Calculated properties

## SbAlP2 (#8)
MACE-MPA-0 (machine-learned potential) results
polycrystalline shear modulus in the Voigt-Reuss-Hill approximation: 17.30 GPa
Hill Young's modulus EH: 45.31 GPa
Poisson's ratio (Voigt–Reuss–Hill average): 0.310
vL (polycrystal): 4.164 km/s
polycrystalline transverse sound velocity: 2.186 km/s
Debye temperature from elastic wave velocities: 251.8 K

## half-Heusler ErNiSb (#216)
PBEsol results
cell volume per atom: 20.4 Å³/atom
measured: volume = 20.55 Å³/atom (diffraction)

## 2H-WSe2, -4.5% biaxial strain in the (0001) plane
LDA results
computed Eg (direct): 1.343 eV
measured: unstrained WSe2 (P63/mmc): smallest direct gap = 1.69 eV (0 K, reflectance of the A exciton)

## CsRbZrF6 (P-3m1), P-3m1 order with 100% unlike pairs
AM05 results
remark: doubtful: it includes the strain energy of another functional's geometry
relative energy vs. P3m1 ordering: 0.201 meV atom⁻¹

## NaCl-type LaS
PBE results
bulk elastic modulus: 81 GPa
measured: bulk modulus = 89 GPa (powder, synchrotron X-ray diffraction in a diamond anvil cell)

## MoCu (#187)
LDA results
ΔEf: 0.35 eV atom⁻¹

## ordered Sn0.5Si0.5O2 (#3), -3% uniaxial strain along [010]
rigid-ion Morse (force field) results
cell volume per atom: 14.4 Å³/atom

## B1 SrTe
PBEsol results
computed band gap Eg: 1.57 eV
measured: smallest direct gap = 3.6 eV (optical spectroscopy)

## Cd2MnSiO6 (#225)
MACE-MPA-0 (machine-learned potential) results
remark: not the ground state
vL (polycrystal): 6.321 km/s
polycrystalline transverse sound velocity: 3.260 km/s
Debye temperature from elastic wave velocities: 501.0 K

## fcc Ir (Fm-3m)
PBE results
cell volume per atom: 14.5 Å³/atom
measured: volume = 14.15 Å³/atom (diffraction)

## PbHg2S2Se (#156)
PBE results
remark: doubtful: the gap is so narrow that the bands may be inverted
effective mass of electrons: 0.09 m₀

## AlInGa2O6 (R3)
MACE-MPA-0 (machine-learned potential) results
cell volume per atom: 10.4 Å³/atom

## SiC (#156), at 1.5 GPa
MS2 results
computed Eg (direct): 3.190 eV
measured: SiC (3C, F-43m) at ambient pressure: smallest direct gap = 6.0 eV (298 K)

## Sn2PO4Cl (#40), -1.6% biaxial strain in the (001) plane
PBEsol results
cell volume per atom: 16.9 Å³/atom
measured: unstrained Sn2PO4Cl (Ama2): volume = 17.37 Å³/atom (diffraction)

## Mg2Pb3Se5 (#139), +1.6% uniaxial strain along [100]
LDA results
computed Eg (direct): 0.640 eV

## Y3Si6N11 (#100)
GFN1-xTB (tight binding) results
computed Eg (direct): 0.534 eV

## Li2TaSbO6 (#146), +0.5% biaxial strain in the (0001) plane
LDA results
cell volume per atom: 10.2 Å³/atom

## GaAl2P3 (P3m1)
GW (G0W0 from PBE) results
computed Eg (direct): 2.894 eV

## HfTi5N6 (#187)
rSCAN results
computed band gap Eg: 0.00 eV

## BaSrZrTiO6 (Pmm2)
GW (G0W0 from PBEsol) results
computed Eg (direct): 4.198 eV

## Cs2Zn2Sb2SeS5 (#8)
PET-MAD-S 1.6 (machine-learned potential) results
lowest optical phonon frequency at Γ (imaginary shown as negative): -66.48 1/cm

## WP2 (#12)
PET-OMAD-S (machine-learned potential) results
ΔEf: -0.49 eV atom⁻¹

## MnFeCo3Ni3 (#99), +1.5% biaxial strain in the (001) plane
PBEsol results
electronic DOS in a window of about ±0.2 eV centered on the Fermi energy: 1.179 states/eV per atom
spin polarization near EF: -2.96 %
maximum site-projected spin moment: 2.652 μ_B
ΔE vs. the undeformed cell: 3.432 meV atom⁻¹
average of the two in-plane principal stresses (tension taken as positive): 3.618 GPa

## GeSi5 (P3m1)
PET-OMAD-S (machine-learned potential) results
lowest optical phonon frequency at Γ (imaginary shown as negative): 77.31 1/cm